Computed values

When N incorporated on the O sublattice (NO) (next to 2 Bi and 1 In) in monoclinic InBiO4 (indium bismuth oxide) [P2/c, no. 13] (1/16 substitution) is calculated with r2SCAN+rVV10, the energy of substitution is 4.3 eV.

When the (100) surface of tetragonal GaAg2BO4 [I-4, no. 82] (7.3 Å thick film) is calculated with r2SCAN+rVV10, the electron affinity χ is 4.6 eV.

We ran r2SCAN+rVV10 on tetragonal Fe4AlSi3 (iron aluminum silicide) [P4/mmm, no. 123] and found that its N(E) within ~0.4 eV of E_F is 0.451 states/eV per atom.

We ran PBEsol on Be2Zn2STe3 [Pmm2] and found that its hole effective mass m_h* harmonically averaged over directions is 0.282 m_0.

We ran evGW0@PBEsol on neutral Se on the Ge site (SeGe) in tetragonal germanium diselenide [I-42d, no. 122] (30-site supercell) and found that its theoretical largest gap near E_F is 1.859 eV and its theoretical ε(lowest unoccupied) − ε(highest occupied) is 1.859 eV. Experimentally, undoped GeSe2 (P21/c) has a band gap of 2.74 eV (at an unstated temperature).

When neutral Ba on the Mg site (BaMg) (14-fold site) in tetragonal ordered Ba0.75Sr0.25Mg [P4/mmm, no. 123] (32-site supercell) is calculated with HSE06, the N(E) within ~0.4 eV of E_F is 0.848 states/eV per atom.

When ScZrRuGa [P4mm] is calculated with r2SCAN, the lattice parameter a is 3.272 Å and the c is 6.647 Å.

When cubic ZrIr2Zn intermetallic [Fm-3m, no. 225] is calculated with HSE12+SOC, the theoretical band-gap energy is 0.0 eV.

We ran WC on the (100) surface of tetragonal MgLaPd2Al intermetallic [P4/nmm, no. 129] (12.8 Å thick film) and found that its E_vac − E_F is 3.1 eV.

We ran PBEsol on Re incorporated on the Si sublattice (ReSi) (next to 6 Co and 3 Ti) in trigonal TiCoSi (titanium cobalt silicide) [P31m, no. 157] (1/9 substitution) and found that its energy of substitution is 3.0 eV.

We ran optB86b-vdW on monoclinic FeRhCaAsP [C2, no. 5] and found that its N(E) within ~0.4 eV of E_F is 0.578 states/eV per atom.

When TaNb3Zn4 [I4mm] is calculated with r2SCAN+D3(BJ)+SOC, the N(E) within ~0.4 eV of E_F is 0.780 states/eV per atom and the energy relative to the composition-weighted average of TaZn and NbZn in their P4/nmm forms is 0.668 meV atom⁻¹.